Calculated properties

Crystal, Space group, Theory, Shear modulus [GPa], E [GPa], expt.
NiRhB, C2/m, r2SCAN, 71, 195, -
γ-tantalum oxynitride, -, r2SCAN+rVV10, 79, 214, -
MnP-type rhodium monoarsenide, -, r2SCAN+rVV10, 71, 189, -
Sr2PdAl2, C2/c, r2SCAN, 21, 54, -
NiCrO4, Cmcm, r2SCAN, 57, 140, -
CuAl5, P4/mmm, r2SCAN, 41, 110, -
Ca2Ti3O8, C2/m, r2SCAN+U+rVV10, 60, 159, -
TiNi4P2, P42/mnm, r2SCAN, 78, 209, -
Zr2Zn3Al, Pmm2, r2SCAN, 84, 203, -
Bi2MgO4, C2/m, r2SCAN, 35, 87, -
Na3TlFe2O6, C2/m, r2SCAN+U, 61, 155, -
α-calcium zinc phosphate, -, r2SCAN, 32, 83, -
LaPdSbO6, P312, r2SCAN, 55, 146, -
Sc2AsS, R-3m, r2SCAN, 66, 160, -
As8S3, R-3m, r2SCAN+D4, 15, 38, -
Zr2PS2, R-3m, r2SCAN, 24, 58, -
BaMg2O3, C2/m, r2SCAN, 35, 92, -
Pd2Ge, Pnma, r2SCAN, 40, 111, -
Y2HfO5, Cmcm, r2SCAN+rVV10, 50, 135, -
L12-ordered AgAu3, -, r2SCAN+rVV10, 27, 75, -
C15 ZrFe2, -, r2SCAN, 85, 210, "shear modulus = 75.6 GPa (C15 Laves, polycrystal, corrected for porosity, ultrasonic pulse-echo), Young's modulus = 186 GPa (polycrystal, sound velocities)"
Zr8C4O3, C2/m, r2SCAN, 125, 311, -
AuBe2, Fd-3m, r2SCAN, 84, 214, -
SrCaNi(PO4)2, P-1, r2SCAN+U, 42, 109, -